Computed values

- AgBa<sub>2</sub>LiO<sub>4</sub> (space group P4/mmm): r²SCAN mean Bader effective charge Q<sub>B</sub> of Li 0.91 e, mean Bader effective charge Q<sub>B</sub> of Ag 0.98 e, mean Bader effective charge Q<sub>B</sub> of Ba 1.54 e, mean Bader effective charge Q<sub>B</sub> of O -1.24 e
- SrCs<sub>2</sub>P<sub>2</sub>O<sub>6</sub> (space group R-3m): r²SCAN elastic shear modulus 32.1 GPa, elastic modulus 82.2 GPa, Poisson's ratio 0.28, mass density 4.37 g/cm³, bulk modulus under hydrostatic loading 61.4 GPa, universal anisotropy 0.40
- Ni4Be3Si (space group R-3m): r²SCAN shortest Ni–Be bond length 2.24 Å, shortest Ni–Si bond length 2.31 Å
- allabogdanite (Fe<sub>2</sub>P): r²SCAN saturation magnetization 1.07 T, spin polarisation at the Fermi level -50 % [experiment: Fe2P (P-62m): saturation moment per atom 0.98 μB (single crystal, 4.2 K, magnetization along the principal axes)]